DFT results

We ran PBEsol on LaOs₂Si₂ in No. 139 and found that its density is 10.94 g/cm3, its average nearest-neighbor distance is 2.563 Å, its lattice parameter along the a axis is 4.188 Å, its unit cell dimension c is 9.966 Å and its average distance from the La site to its 16 nearest neighbors is 3.252 Å. As measured, LaOs2Si2 (I4/mmm) has a = 4.199 Å.

When MgCdSe2 in P21/m is calculated with r2SCAN, the density is 4.956 g/cm3, the average nearest-neighbor distance is 2.588 Å, the lattice parameter along the a axis is 4.033 Å, the lattice parameter b is 6.845 Å, the unit cell dimension c is 7.153 Å and the ∠(a, c) of the conventional cell is 90.21 degrees.

We ran PBEsol on SrSe₂ in No. 12 and found that its density is 5.027 g/cm3, its lattice parameter b is 5.776 Å, its unit cell dimension c is 5.070 Å and its average distance from the Sr site to its 6 nearest neighbors is 3.156 Å.

When BaSrLaTaO₆ in No. 8 is calculated with r2SCAN, the density is 6.785 g/cm3, the average nearest-neighbor distance is 2.157 Å, the lattice parameter along the a axis is 10.36 Å, the lattice parameter b is 6.041 Å, the unit cell dimension c is 6.095 Å and the ∠(a, c) of the conventional cell is 124.7 degrees.

We ran rVV10 on VNIF₃ in No. 2 and found that its density is 3.700 g/cm3, its average nearest-neighbor distance is 1.817 Å, its lattice parameter along the a axis is 4.936 Å, its lattice parameter b is 6.972 Å, its unit cell dimension c is 7.529 Å and its average distance from the F site to its first coordination shell is 1.914 Å.

We ran r2SCAN on YAgS₂ in No. 164 and found that its density is 5.021 g/cm3, its average nearest-neighbor distance is 2.765 Å, its lattice parameter along the a axis is 3.913 Å, its unit cell dimension c is 6.506 Å and its average distance from the S site to its 6 nearest neighbors is 2.784 Å.

We ran r2SCAN on luzonite-type In₀.₂₅Ga₀.₇₅P and found that its density is 4.312 g/cm3, its average nearest-neighbor distance is 2.396 Å, its lattice parameter along the a axis is 5.566 Å, its average distance between In and its 4 nearest neighbours is 2.509 Å and its average distance between Ga and its 4 nearest neighbours is 2.379 Å.

When BaSrCdMoO6 in F-43m is calculated with r2SCAN, the density is 6.189 g/cm3, the average nearest-neighbor distance is 2.147 Å, the lattice parameter along the a axis is 8.282 Å and the average distance from the Cd site to its 6 nearest neighbors is 2.231 Å.

We ran r2SCAN on TiHf₂ in No. 65 and found that its density is 10.89 g/cm3, its average nearest-neighbor distance is 2.945 Å, its lattice parameter along the a axis is 5.085 Å, its lattice parameter b is 15.37 Å, its unit cell dimension c is 3.160 Å and its average distance from the Hf site to its first coordination shell is 3.102 Å.

We ran r2SCAN on MgZnSn in No. 194 and found that its density is 5.653 g/cm3, its average nearest-neighbor distance is 2.869 Å, its lattice parameter along the a axis is 4.825 Å, its unit cell dimension c is 6.072 Å and its average distance from the Mg site to its 12 nearest neighbors is 3.150 Å.

We ran r2SCAN on Na₄CaSb₂ in No. 166 and found that its density is 3.129 g/cm3, its average nearest-neighbor distance is 3.122 Å, its lattice parameter along the a axis is 5.203 Å, its unit cell dimension c is 25.51 Å and its average distance from the Na site to its first coordination shell is 3.349 Å.

We ran r2SCAN on GaNbO4 in Cmcm and found that its density is 5.011 g/cm3, its average nearest-neighbor distance is 1.860 Å, its lattice parameter along the a axis is 5.753 Å, its lattice parameter b is 8.636 Å, its unit cell dimension c is 6.046 Å and its average distance from the Nb site to its 4 nearest neighbors is 1.858 Å.

When Ga₂SbTe₃Se in No. 8 is calculated with r2SCAN, the density is 5.500 g/cm3, the average nearest-neighbor distance is 2.605 Å, the lattice parameter along the a axis is 11.15 Å, the lattice parameter b is 6.696 Å, the unit cell dimension c is 7.905 Å and the ∠(a, c) of the conventional cell is 132.3 degrees.

We ran PBEsol on BaBSe₃ in No. 1 and found that its density is 4.587 g/cm3, its average nearest-neighbor distance is 2.236 Å, its lattice parameter along the a axis is 4.507 Å, its lattice parameter b is 6.925 Å, its unit cell dimension c is 9.712 Å and its average distance from the Se site to its first coordination shell is 2.011 Å.

When CaMg3Bi2N6 in P1 is calculated with r2SCAN, the density is 5.555 g/cm3, the average nearest-neighbor distance is 2.103 Å, the lattice parameter along the a axis is 5.558 Å, the lattice parameter b is 6.159 Å, the unit cell dimension c is 6.174 Å and the average distance from the Bi site to its 4 nearest neighbors is 2.128 Å.

We ran r2SCAN on HfWZr2C4 in Pmmm and found that its density is 10.18 g/cm3, its average nearest-neighbor distance is 2.273 Å, its lattice parameter along the a axis is 3.245 Å, its lattice parameter b is 4.580 Å, its unit cell dimension c is 6.507 Å and its average distance from the Zr site to its 6 nearest neighbors is 2.295 Å.